Computed values

formula; symmetry; system; method; remark; result; measured
FeMnNi₂; Pmmm, No. 47; -; PET-OMat-S (machine-learned potential); "not the ground state; doubtful: it relaxed to a cell whose proportions differ from the given one's by over 8%; without LO-TO splitting"; highest phonon wavenumber at q = 0 (without LO–TO splitting) 275 cm^-1; -
anatase HfO₂; I4₁/amd, No. 141; biaxially strained by +1% in the (001) plane; MACE-MPA-0+D3(BJ) (machine-learned potential); -; mean atomic volume 14.2 Å³ per atom; unstrained HfO2 (P21/c): volume = 11.53 Å³/atom (diffraction)
CdS₃Se₃Zn₅; Cm, No. 8; -; PET-OMat-S (machine-learned potential); -; K_0 58 GPa; -
GeO₄Si; Cmmm, No. 65; -; SevenNet-l3i5 (machine-learned potential); -; lowest Γ-point phonon frequency excluding acoustic modes (imaginary reported as negative) 190.3 cm^-1; -